DFT results

compound, symmetry, system, functional, remark, result, observed
HAlSeO5, "C2/c, No. 15", -, r2SCAN meta-GGA, -, VRH shear modulus G 56.29 GPa; isotropic Young's modulus in the Voigt–Reuss–Hill (VRH) scheme 137.9 GPa; Hill-averaged Poisson ratio 0.225; longitudinal sound speed in the polycrystalline material 6.540 km s⁻¹; polycrystalline transverse sound velocity 3.894 km s⁻¹; θ_D from the mean sound velocity 587.0 K, -
CuRhF6, R-3, "neutral H interstitial, 32-atom cell, from the pure elements", PET-OMat-S (machine-learned potential), -, formation energy E_f -1.2 eV, -
Na2NiPbO4, P2/m, "neutral Na vacancy (site 1 of 2), 32-atom cell, from the pure elements", r2SCAN+rVV10, doubtful: it includes the strain energy of another functional's geometry, formation energy E_f 3.2 eV, -
AlGaSiO5, Cmc21, -, r2SCAN+D4, -, harmonic average of the effective mass of holes over crystal directions 1.911 mₑ, -
NaAuC2, P4/mmm, "(110) surface, 5.3 Å film", HSEsol, -, electron affinity χ 3.3 eV, -
cubic WO3, -, "substitutional Re on the W site, 1 out of 8", DFT (PBEsol), doubtful, total spin magnetic moment of the cell 0.330 Bohr magnetons; highest spin moment of any atom 0.055 Bohr magnetons, -
AgCoCl3, Cmc21, "sheet, 2 layers", r2SCAN+D3(BJ), not the ground state, electron affinity χ 5.1 eV, -
RuBi2, Pnnm, -, WC, -, atomic volume 24 Å^3/atom, -
HfZrS2Se2, "Cm, No. 8", "2D sheet, 1-layer-thick film", sX-LDA, -, calculated band-gap energy 1.1 eV, -
Ti3InS6, R-3, "neutral Ti vacancy (site 1 of 2), 40-atom cell", r2SCAN+D3(BJ), doubtful: it relaxed to a cell whose proportions differ from the given one's by over 8%, N(E) within ~0.4 eV of E_F 0.406 states/eV per atom, -
In3Al2N2P3(100) surface, "Imm2, No. 44", slab thickness = 5.6 Å, r2SCAN+D3(BJ), -, specific surface energy 1.1 J/m^2, -
Al2BPAs2, "P3m1, No. 156", -, DFT (PBEsol), without LO-TO splitting, highest phonon wavenumber at q = 0 (without LO–TO splitting) 645 cm-1, -
Ag5Al6, "C2/m, No. 12", "substitutional Cd on the Al site (next to 2 Ag and 10 Al), 1 out of 18", HSE06 hybrid DFT, -, N(E) within ~0.4 eV of E_F 0.261 states/eV per atom, -
InAlS3, "Cmc21, No. 36", "2D sheet, 3-layer stack", HSE06+D3, -, calculated minimum direct band gap 3.272 eV, -
GeSi8C(11-20) surface, "R3m, No. 160", slab thickness = 5.6 Å, r2SCAN meta-GGA, -, N(E) within ~0.2 eV of E_F 0.239 states/eV per atom, -
TiIrCoGe, "I-4m2, No. 119", -, r2SCAN meta-GGA, -, calculated band-gap energy 0.0 eV, -
Ge3SnSiC3, "Cm, No. 8", -, GFN1-xTB (tight binding), -, atomic volume 15 Å^3/atom, -
NbMo2CrN2, "P4mm, No. 99", -, PBEsol+SOC, -, N(E) within ~0.4 eV of E_F 0.517 states/eV per atom; highest spin moment of any atom 1.994 Bohr magnetons; maximum absolute site-resolved orbital moment m_orb 0.042 Bohr magnetons, -
SrBiAs, "Cmcm, No. 63", "neutral vacancy on the Sr sublattice, 30-atom supercell", vdW-DF3-opt1, doubtful, N(E) within ~0.4 eV of E_F 0.405 states/eV per atom, -
LaRh6Sn4, "P-6m2, No. 187", -, SCAN, -, N(E) within ~0.4 eV of E_F 0.458 states/eV per atom, -
La4PdNi(101) surface, "P4/mcc, No. 124", slab thickness = 7.1 Å, r2SCAN meta-GGA, -, electron work function 2.8 eV, -
NaRhS2, "P-3m1, No. 164", -, HSE06 hybrid DFT, -, calculated band-gap energy 2.1 eV, -
PrNi4Cd, F-43m, "neutral Pr-on-Cd antisite, 24-atom cell", DFT (PBEsol), -, N(E) within ~0.4 eV of E_F 1.871 states/eV per atom; spin polarization ratio near the Fermi energy 69.92 %; total spin magnetic moment of the cell 8.216 Bohr magnetons; highest spin moment of any atom 1.914 Bohr magnetons, -
stannite Cu2CdSnSe4, -, "substitutional Pb on the Cu site, 1 out of 8", r2SCAN meta-GGA, -, substitution energy E_sub 1.0 eV, -
LaRuSi2(010) surface, "P21/m, No. 11", slab thickness = 10.2 Å, HISS+SOC, -, N(E) within ~0.2 eV of E_F 0.243 states/eV per atom, -
AgCuO2, P63/mmc, "neutral Ag vacancy, 32-atom cell, from the pure elements", vdW-DF-cx, doubtful: it includes the strain energy of another functional's geometry, formation energy E_f 1.5 eV, -
Ni2Al2Se5, "P-3m1, No. 164", "2D sheet, 1-layer-thick film", PBEsol+DMFT, not the ground state, largest lasting magnetic moment of any d shell in the paramagnetic regime 0.294 Bohr magnetons; highest instantaneous on-site magnetic moment of the d electrons 1.085 Bohr magnetons; quasiparticle mass enhancement 1/Z 1.615, -
AgTl2I3, "R-3, No. 148", "substitutional Cl on the I site (1-fold site), 1 out of 18", DFT (PBEsol), -, substitution energy E_sub -0.3 eV, -
NiCu4, -, "(110) film, about 8 Å thick ({210} on the underlying cubic axes), with Co for the outermost Cu", HSE06 hybrid DFT, -, calculated band-gap energy 0.0 eV, -
Pd12CuSn6, R-3, -, r2SCAN meta-GGA, -, N(E) within ~0.4 eV of E_F 0.352 states/eV per atom, -
ordered In0.5Al0.5P, "Cm, No. 8", "substitutional Se on the P site (site 1 of 6), 1 out of 18", mBEEF, -, calculated widest band gap in the vicinity of the Fermi level 2.110 eV; calculated E_LUMO − E_HOMO 0.000 eV, "In0.5Al0.5P (alloy, F-43m): smallest direct gap 2.69 eV (film, 5 K)"
ordered GaAs0.4Sb0.6(100) surface, "I-4m2, No. 119", slab thickness = 4.2 Å, HSE06 hybrid DFT, -, electron affinity χ 3.8 eV, -